Calculated properties

Task: estimate the PET-MAD-S 1.6 (machine-learned potential) result for Bi2AlS4I (C2/m).
Answer: Hill-averaged shear modulus GH 21.39 GPa, E_Hill 53.12 GPa, isotropic Poisson ratio (VRH) 0.241, isotropic aggregate VP 3.358 km/s, transverse elastic wave velocity in the polycrystal 1.960 km/s and Debye temperature from elastic constants 218.2 K

Task: estimate the SevenNet-0 (machine-learned potential) result for GaCuS₂ (F4̄3m).
Answer: Hill-averaged shear modulus GH 20.34 GPa, E_Hill 55.13 GPa, maximum zone-centre vibrational frequency of the computational cell 303.7 cm-1, E − E(P4̄m2 ordering) 74.62 meV atom⁻¹, isotropic Poisson ratio (VRH) 0.355 and isotropic aggregate VP 4.638 km/s

Task: estimate the PET-OMat-S (machine-learned potential) result for Zr2Ti2B3 (C2/m).
Answer: Hill-averaged shear modulus GH 60.79 GPa, E_Hill 155.6 GPa, isotropic Poisson ratio (VRH) 0.280, isotropic aggregate VP 6.342 km/s, transverse elastic wave velocity in the polycrystal 3.507 km/s and Debye temperature from elastic constants 472.7 K

Task: estimate the PET-OMat-S (machine-learned potential) result for CaPd4In2Sn (R-3m).
Answer: Hill-averaged shear modulus GH 22.47 GPa, E_Hill 62.17 GPa, C11 134.9 GPa, C12 74.00 GPa, C13 65.29 GPa and C33 121.0 GPa

Task: estimate the PET-OMat-S (machine-learned potential) result for PbPd₇ (Fm3̄m) (at the lattice parameters of Ag₇Pb).
Answer: Hill-averaged shear modulus GH 14.34 GPa, E_Hill 39.44 GPa, C11 62.56 GPa, C12 47.96 GPa, C44 22.47 GPa and isotropic Poisson ratio (VRH) 0.376

Q: What does SevenNet-l3i5 (machine-learned potential) give for GaAg₃Ca₂ (R3̄m)?
A: The Hill-averaged shear modulus GH is 20.18 GPa, the E_Hill is 54.18 GPa, the C11 is 89.96 GPa, the C12 is 44.96 GPa, the C13 is 39.26 GPa and the C33 is 89.57 GPa.

Q: What does GGA-PBEsol give for Zn4AlGaO7 (P63/mmc)?
A: The Hill-averaged shear modulus GH is 48.50 GPa, the E_Hill is 132.8 GPa, the C11 is 233.9 GPa, the C12 is 159.6 GPa and the C13 is 110.0 GPa.

Q: What does WC give for KTaO3 (Pm-3m) (started as P4mm)?
A: The Hill-averaged shear modulus GH is 128.3 GPa, the E_Hill is 317.8 GPa, the C11 is 454.3 GPa, the C12 is 76.35 GPa and the C44 is 98.55 GPa.
Experiment gives it a shear modulus of 124 GPa, a Young's modulus of 316 GPa, a C11 of 431 GPa (cubic, single crystal, 298 K), a C12 of 103 GPa (cubic, single crystal, 298 K) and a C44 of 109 GPa (at room temperature).

Q: What does PET-OMat-S (machine-learned potential) give for BaCuSn2 (Cmcm)?
A: The Hill-averaged shear modulus GH is 25.00 GPa, the E_Hill is 63.04 GPa, the isotropic Poisson ratio (VRH) is 0.261, the isotropic aggregate VP is 3.444 km/s, the transverse elastic wave velocity in the polycrystal is 1.960 km/s and the Debye temperature from elastic constants is 213.7 K.

Q: What does rVV10 give for C20H28Cl2O4 (P21/c)?
A: The Hill-averaged shear modulus GH is 4.75 GPa, the E_Hill is 12.71 GPa and the isotropic Poisson ratio (VRH) is 0.338.

Task: estimate the MACE-MPA-0 (machine-learned potential) result for Zr4AgC2Bi (P-6m2).
Answer: Hill-averaged shear modulus GH 48.25 GPa, E_Hill 127.4 GPa, C11 198.3 GPa, C12 89.65 GPa, C13 77.43 GPa and C33 177.8 GPa

Q: What does Stillinger-Weber (force field) give for Cd₃SSeTe (Imm2)?
A: The Hill-averaged shear modulus GH is 27.72 GPa, the E_Hill is 70.27 GPa, the isotropic Poisson ratio (VRH) is 0.267, the isotropic aggregate VP is 3.961 km/s, the transverse elastic wave velocity in the polycrystal is 2.232 km/s and the Debye temperature from elastic constants is 241.6 K.

Q: What does MACE-MPA-0+D3(BJ) (machine-learned potential) give for Ge2SnSiO8 (Pmmm)?
A: The Hill-averaged shear modulus GH is 126.0 GPa, the E_Hill is 317.3 GPa, the isotropic Poisson ratio (VRH) is 0.259, the isotropic aggregate VP is 8.100 km/s, the transverse elastic wave velocity in the polycrystal is 4.620 km/s and the Debye temperature from elastic constants is 713.2 K.

Q: What does MACE-MPA-0+D3(BJ) (machine-learned potential) give for InHgTeI (P3m1)?
A: The Hill-averaged shear modulus GH is 9.26 GPa, the E_Hill is 23.57 GPa, the C11 is 39.61 GPa, the C12 is 13.90 GPa, the C13 is 9.39 GPa and the C33 is 20.85 GPa.

Q: What does SevenNet-0 (machine-learned potential) give for TiFeCoSi (P4222)?
A: The Hill-averaged shear modulus GH is 60.31 GPa, the E_Hill is 164.4 GPa, the maximum zone-centre vibrational frequency of the computational cell is 357.4 cm-1, the E − E(F4̄3m ordering) is 125.4 meV atom⁻¹, the isotropic Poisson ratio (VRH) is 0.362 and the isotropic aggregate VP is 6.407 km/s.

Q: What does MACE-MPA-0 (machine-learned potential) give for ThTlAuSe3 (Cmcm)?
A: The Hill-averaged shear modulus GH is 12.13 GPa, the E_Hill is 31.63 GPa, the isotropic Poisson ratio (VRH) is 0.303, the isotropic aggregate VP is 2.271 km/s, the transverse elastic wave velocity in the polycrystal is 1.207 km/s and the Debye temperature from elastic constants is 130.8 K.

Task: estimate the GGA-PBEsol result for ZnHg₃STe₃ (R3m).
Answer: Hill-averaged shear modulus GH 14.52 GPa, E_Hill 39.37 GPa, C11 70.10 GPa, C12 37.23 GPa, C13 29.28 GPa and C33 76.81 GPa

Task: estimate the Stillinger-Weber (force field) result for Zn₂Cd₂SSe₃ (P3m1).
Answer: Hill-averaged shear modulus GH 33.60 GPa, E_Hill 85.77 GPa, C11 115.7 GPa, C12 42.87 GPa, C13 37.00 GPa and C33 110.7 GPa

Task: estimate the GGA-PBEsol result for MnFePt4Ga2 (P4/mmm).
Answer: Hill-averaged shear modulus GH 70.26 GPa, E_Hill 189.9 GPa, C11 276.9 GPa, C12 196.5 GPa, C13 166.8 GPa and C33 299.7 GPa

Task: estimate the PET-OMat-S (machine-learned potential) result for MnHf₂ (I4/mmm).
Answer: Hill-averaged shear modulus GH 27.12 GPa, E_Hill 75.47 GPa, C11 228.7 GPa, C12 69.92 GPa, C13 76.14 GPa and C33 156.3 GPa

Q: What does GGA-PBEsol give for InAlO3 (P63/mmc)?
A: The Hill-averaged shear modulus GH is 91.25 GPa, the E_Hill is 237.1 GPa, the C11 is 298.6 GPa, the C12 is 151.7 GPa and the C13 is 138.7 GPa.

Task: estimate the r²SCAN result for In₄P₃Bi (I4̄2m).
Answer: Hill-averaged shear modulus GH 28.68 GPa, E_Hill 73.87 GPa, C11 83.73 GPa, C12 45.11 GPa and C13 45.40 GPa

Task: estimate the PET-MAD-S 1.6 (machine-learned potential) result for CuGeSiP₃ (Cm) (Cm atomic arrangement with 57% mixed pairs).
Answer: Hill-averaged shear modulus GH 42.10 GPa, E_Hill 108.1 GPa, maximum zone-centre vibrational frequency of the computational cell 488.8 cm-1, total energy with respect to the Cm configuration with 71% unlike-atom pairs 42.56 meV atom⁻¹, isotropic Poisson ratio (VRH) 0.283 and isotropic aggregate VP 6.022 km/s

Task: estimate the r²SCAN result for VKN₂ (Fd3̄m).
Answer: Hill-averaged shear modulus GH 35.63 GPa, E_Hill 96.76 GPa, C11 140.2 GPa, C12 100.0 GPa and C44 52.28 GPa